## TiCu<sub>3</sub>Si<sub>3</sub> [P4/nmm]
r2SCAN results
volume per atom: 13.6 Å³ per atom

## Sr2Sb [I4/mmm]
r2SCAN+rVV10 results
volume per atom: 37.1 Å³ per atom
experiment: volume 36.29 Å³/atom (diffraction)

## SrCeMnCrO<sub>6</sub> [P2<sub>1</sub>]
r2SCAN+U results
volume per atom: 11.6 Å³ per atom

## La<sub>2</sub>BeAlGeSi [P6<sub>3</sub>mc]
r2SCAN results
volume per atom: 22.2 Å³ per atom

## Sb2SiSe5 [P-1]
r2SCAN+rVV10 results
volume per atom: 27.8 Å³ per atom

## Fe<sub>2</sub>PdS<sub>4</sub> [P2/c]
r2SCAN+rVV10 results
volume per atom: 20.9 Å³ per atom

## Ir<sub>2</sub>AsO<sub>5</sub> [P2/m]
r2SCAN+rVV10 results
volume per atom: 12.0 Å³ per atom

## CaLaO2 [P-3m1]
r2SCAN results
volume per atom: 15.5 Å³ per atom